Computed values

- Sn [Cmmm]: DFT (PBEsol) mean atomic volume 28 Å³ per atom; vs lab value: Sn (I41/amd): volume = 27.05 Å³/atom (diffraction)
- HfZr2GeO8 [Imm2]: PBE+U harmonic average of the effective mass of holes over crystal directions 1.887 m_0
- Li2TaSbO6 [R3], -0.5% biaxial strain in the (0001) plane: DFT-LDA a-axis length 5.058 Å, unit-cell parameter c 13.66 Å, density 6.793 g cm⁻³, avg. NN distance rNN 1.942 Å, shortest Sb nearest-neighbour distance 1.954 Å, maximum first-shell Sb–neighbour separation r_max 1.998 Å
- rhombohedral Ge₂SSe [R3̄m], 2 GPa: DFT (PBE) mean atomic volume 21 Å³ per atom
- Sc2BiAlO6 [R3]: PW91 (remark: doubtful: it includes the strain energy of another functional's geometry) heat of formation -2.9 eV per atom
- hexagonal tungsten disulfide (WS₂) [P6₃/mmc]: DFT (PBE) harmonic average of the effective mass of holes over crystal directions 0.618 m_0; vs lab value: WS2 (single-layer 2H, P63/mmc): hole mass = 0.45 m_e (monolayer, doped, 85 K, ARPES)
- defect chalcopyrite cadmium gallium selenide: DFT (r2SCAN) electron effective mass m* 0.17 m_0; vs lab value: electron mass = 0.14 m_e (single crystal, 13 K, analysis of measured exciton spectra)
- orthorhombic Sn₂CGe [Pmm2]: PET-OMAD-S (machine-learned potential) mean atomic volume 22 Å³ per atom
- TiTaMoAl9 [Fmm2]: PET-OMat-S (machine-learned potential) (remark: without LO-TO splitting) highest phonon wavenumber at q = 0 (without LO–TO splitting) 391 cm⁻¹
- Mg2ZnO3 [Pmmm], at 6 GPa: DFT (PBEsol) (remark: without LO-TO splitting) highest phonon wavenumber at q = 0 (without LO–TO splitting) 628 cm⁻¹
- cubic gold diantimonide (AuSb₂) [Fm3̄m], in the AuGa₂ lattice: DFT (PBE) (remark: doubtful) ⟨vF⟩ 11.05 10⁵ m/s
- orthorhombic strontium tantalum niobium oxide SrTaNb₂O₆ [Amm2]: DFT-LDA mean atomic volume 12 Å³ per atom
- triclinic Cd₄S₂TeSe [P1]: Stillinger-Weber (force field) isotropic shear modulus μ (Hill approximation) 31.16 GPa, Young's modulus (Voigt–Reuss–Hill average) 78.30 GPa, highest Γ-point phonon frequency of the simulation cell 357.7 cm⁻¹, total energy with respect to the Pm configuration with 46% unlike-atom pairs 3.479 meV per atom, ν (Hill average) 0.256, isotropic aggregate VP 4.193 km/s
- monoclinic hafnium zirconium niobium oxide HfZrNb₂O₈ [Pm]: SevenNet-l3i5 (machine-learned potential) (remark: doubtful: it relaxed to a cell whose proportions differ from the given one's by over 8%) isotropic shear modulus μ (Hill approximation) 43.67 GPa, Young's modulus (Voigt–Reuss–Hill average) 115.2 GPa, ν (Hill average) 0.319, isotropic aggregate VP 4.912 km/s, transverse elastic wave velocity in the polycrystal 2.530 km/s, Debye characteristic temperature from elastic data 370.1 K
- trigonal yttrium aluminum nitride Y₂AlN₃ [P3̄m1]: DFT (PBE) calculated VBM–CBM gap 0.5 eV
- rhombohedral sodium tantalum niobium oxide Na₂TaNbO₆ [R3], biaxially strained by +1% in the (0001) plane: DFT (r2SCAN) strain energy 1.807 meV per atom, avg. in-plane stress (+ = tension) 2.474 GPa
- tetragonal tin dioxide (SnO₂) [P4₂/nmc]: DFT (PBEsol) density 7.362 g cm⁻³, avg. NN distance rNN 2.029 Å, a-axis length 3.552 Å, unit-cell parameter c 5.389 Å, mean bond length between the Sn site and its 4 nearest neighbours 2.029 Å; vs lab value: SnO2 (tetragonal, P42/mnm): density = 7 g/cm³
- tetragonal zinc tin oxide ZnSn₃O₄ [P4mm], 1.5 GPa: r2SCAN+rVV10 harmonic average of the effective mass of holes over crystal directions 0.876 m_0
- orthorhombic Mg₄S₂SeTe [Imma], Imma-ordered, unlike-pair fraction 62%: DFT (PBE) calculated VBM–CBM gap 0.8 eV
- rock-salt LaTe [Fm-3m]: PET-OMAD-S (machine-learned potential) bulk elastic modulus 78 GPa; vs lab value: bulk modulus = 55 GPa
- hexagonal niobium diboride: SevenNet-l3i5 (machine-learned potential) (remark: without LO-TO splitting) highest phonon wavenumber at q = 0 (without LO–TO splitting) 795 cm⁻¹
- PbSi4C5 [I-4]: DFT (PBE) calculated minimum direct band gap 2.428 eV
- orthorhombic Ti₂SiGe [Immm]: PET-OMAD-S (machine-learned potential) isotropic shear modulus μ (Hill approximation) 42.96 GPa, Young's modulus (Voigt–Reuss–Hill average) 115.8 GPa, ν (Hill average) 0.348, isotropic aggregate VP 5.792 km/s, transverse elastic wave velocity in the polycrystal 2.793 km/s, Debye characteristic temperature from elastic data 380.6 K
- monoclinic Sn₄S₅Se₃ [Cm], (001) plane strained biaxially by -2.4%, remaining dimensions unchanged: HSE06@PBE calculated VBM–CBM gap 1.0 eV; vs lab value: unstrained SnS1.25Se0.75 (alloy, P-3m1): optical gap = 1.71 eV (300 K, piezoreflectance)